DFT results

TiSnS4 in F222 | PBE0 | theoretical band gap Eg: 2.0 eV
C3 Si5 in #160, (11-20) surface, d_slab = 6.4 Å | DFT (r2SCAN) | theoretical band gap Eg: 0.0 eV
Mo1 S1 Te1, 2D sheet | WC | theoretical band gap Eg: 1.4 eV
Mo1 S4 W1 in #12, 2D sheet, 1L | PBE+D3(BJ) | theoretical band gap Eg: 1.8 eV [measured: Mo1 S4 W1 (alloy, P63/mmc): band gap = 2.2 eV (1 layer, 300 K, scanning tunnelling spectroscopy)]
Be2 Cd3 Te6 Zn1 in #1 | DFT-PBE | theoretical band gap Eg: 1.5 eV
Ga1 Sb1, (110)-cut slab, around 11 angstroms thick, outermost antimony swapped out for phosphorus | PBE0@PBE | theoretical band gap Eg: 1.3 eV
zincblende GaBi in #216, (110) surface, d_slab = 13.4 Å | DFT (LDA) | theoretical band gap Eg: 0.0 eV
Cr1 Si1 Te3 in #148 | hybrid DFT (HSE06) (remark: doubtful: the step to a band edge, which was taken from another method's bands, may not hold here) | theoretical band gap Eg: 0.9 eV [measured: band gap = 0.4 eV (layered rhombohedral R-3, single crystal, 300 K, UV-visible absorption)]